Task: estimate the DFT (r2SCAN) result for a nitrogen-for-oxygen substitution (site 3 of 3) in Ruddlesden–Popper Sr3V2O7 (x_N = 14.3%).
Answer: spin polarisation in the vicinity of the Fermi level 69.27 %, cell spin magnetic moment 0.942 μB and largest atomic spin magnetic moment 0.570 μB

Task: estimate the HSEsol result for the neutral oxygen self-interstitial in rutile-type silica (supercell of 48 atoms).
Answer: calculated largest gap near EF 7.491 eV and calculated energy gap between occupied and unoccupied states 7.491 eV
Experimentally, undoped SiO2 (P42/mnm) has an optical gap of 8.75 eV (single crystal, 290 K, optical absorption threshold).

Task: estimate the DFT (PBE) result for the (010) face of ordered Hf0.5Zr0.5O2 (Pmmn) (5.4 Å thick).
Answer: electron affinity 2.23 eV

Q: What does SevenNet-0 (machine-learned potential) give for the (001) face of barium germanate (P212121) (6.4 Å thick)?
A: The surface energy is 0.39 J/m^2.

Task: estimate the MACE-MPA-0+D3(BJ) (machine-learned potential) result for In4AlSb5 (Cm).
Answer: average volume per atom 33.4 Å³/atom

Q: What does PW91 give for NbIrSi (Pnma) (remark: doubtful: it includes the strain energy of another functional's geometry)?
A: The enthalpy of formation is -0.83 eV/atom.

Task: estimate the optB88-vdW result for a bismuth-for-tellurium substitution in ordered GaTe0.5Se0.5 (R3m) (1 in every 7, with -1% equibiaxial strain parallel to (0001) in the ordered crystal's frame) (remark: doubtful: it includes the strain energy of another functional's geometry).
Answer: energy of substitution 1.36 eV

Q: What does SevenNet-0+D3(BJ) (machine-learned potential) give for SnGeO4 (Pmmm)?
A: The shear modulus (VRH average) is 94.70 GPa, the aggregate Young's modulus Y (VRH) is 245.4 GPa, the ν (Hill average) is 0.296, the isotropic aggregate VP is 7.152 km s⁻¹, the aggregate shear-wave velocity VS is 3.851 km s⁻¹ and the ΘD (elastic) is 574.4 K.

Q: What does DFT (PBEsol) give for the (100) face of NiFe (C2) (4.0 Å thick)?
A: The average DOS within approximately ±0.2 eV of the Fermi level is 0.998 states/eV per atom, the spin polarisation in the vicinity of the Fermi level is -65.73 % and the largest atomic spin magnetic moment is 2.810 μB.

Q: What does DFT-LDA give for the (11-20) surface of TaNbN2 (P-6m2) (8.8 Å film)?
A: The average nearest-neighbour interatomic distance is 2.127 angstrom, the film thickness (nucleus to nucleus) is 7.119 angstrom and the min. internuclear distance is 2.022 angstrom.

Task: estimate the hybrid DFT (HSE06) result for KLi4TaO5 (P-1).
Answer: calculated bandgap 6.22 eV

Task: estimate the hybrid DFT (HSE06) result for an antimony-for-tellurium substitution (site 1 of 3) in WMoSTe3 (P3m1) (x_Sb = 8.33%) (remark: doubtful).
Answer: cell spin magnetic moment 0.000 μB and largest atomic spin magnetic moment 0.000 μB

Task: estimate the r2SCAN+rVV10 result for ReAg2Cl6 (R-3).
Answer: largest atomic spin magnetic moment 2.447 μB

Task: estimate the DFT-LDA result for a neutral S vacancy (site 1 of 3) in 9R-ZnS (R3m) (24-atom cell, S-rich).
Answer: formation energy 4.14 eV

Q: What does hybrid DFT (HSE06) give for the (110) face of half-Heusler yttrium platinum antimonide (4.6 Å thick)?
A: The valence band maximum below the vacuum level is 3.59 eV.

Task: estimate the r2SCAN+D3(BJ) result for a neutral silver vacancy in silver(III) oxide (Fdd2) (supercell of 30 atoms).
Answer: cell spin magnetic moment 3 μB and largest atomic spin magnetic moment 1.008 μB